{"formula": "Al5Ni2Ti", "sg": "Cm", "xc": "r2SCAN", "V/N [Å^3/atom]": 13.9}
{"formula": "GeCl2Br2", "sg": "C2/c", "case": "at 3 GPa", "xc": "r²SCAN+D3(BJ)", "V/N [Å^3/atom]": 25.7}
{"formula": "1T-HfS2", "xc": "LDA", "V/N [Å^3/atom]": 20.7}
{"formula": "SnAg2Mg", "sg": "P4/mmm", "xc": "PET-OMAD-S (machine-learned potential)", "V/N [Å^3/atom]": 18.9}
{"formula": "CoRhV2", "sg": "P4/mmm", "xc": "r2SCAN", "V/N [Å^3/atom]": 12.4}
{"formula": "CuMgO2", "sg": "Cmme", "xc": "PBEsol", "V/N [Å^3/atom]": 9.4}
{"formula": "PtVTa5Sb", "sg": "Pmm2", "xc": "r²SCAN+rVV10", "V/N [Å^3/atom]": 17.2}
{"formula": "ZnO", "sg": "P3m1", "case": "+2.4% uniaxial strain along [11-20]", "xc": "PBEsol", "V/N [Å^3/atom]": 11.9, "expt.": "unstrained ZnO (P63mc): volume = 11.90 Å³/atom (293 K, diffraction)"}